crystal  symmetry  case  functional  remark  result  experiment
BaSiF₆ (barium hexafluorosilicate)  Fm3̄m  -  r2SCAN+D3(BJ)  without LO-TO splitting  top optical phonon 711 cm⁻¹  -
Ta₂AlC MAX phase  P6₃/mmc  ε_biax = +1.2% in the (101̄0) plane  HSE06  -  calculated band gap 0.00 eV  unstrained Ta2AlC (211 MAX phase, P63/mmc): band gap 0 eV (a metal, no gap)
TiSi₃C₄  P3m1  -  r2SCAN  -  lattice constant a 3.126 Å; lattice constant c 10.40 Å; density 3.399 g/cm³; mean distance to the nearest neighbour 1.906 Å  -
Y6AlGaN2  Fm-3m  -  optB86b-vdW  -  bulk modulus 94 GPa  -
LuRu  Pm3̄m  -  PBEsol  -  bulk modulus 141 GPa  -
ZrPdNiGa  F4̄3m  at the lattice parameters of ZrPdNiSn  r2SCAN  -  net moment 0.00 μB per atom  -
MgYZn4  Immm  -  HSE06  -  volume 19.2 Å³ per atom  -
zincblende magnesium telluride  -  -  HSE06  -  calculated band gap 3.26 eV  band gap 3.6 eV
Co2NiSi3P6  C2  -2.4% biaxial strain in the (010) plane  HSE06  doubtful  calculated smallest direct gap 0.604 eV  -
Hg₃Sn₂Se₂Te₃  R3m  -  WC  -  density of states within about 0.2 eV of the Fermi level 0.299 states/eV per atom  -
SrCaRu2Ge2  P4mm  -  AM05  -  energy of formation -0.47 eV per atom  -
Ba2Sb2O5  P21/c  -  r2SCAN  -  mean electron mass 0.58 electron masses  -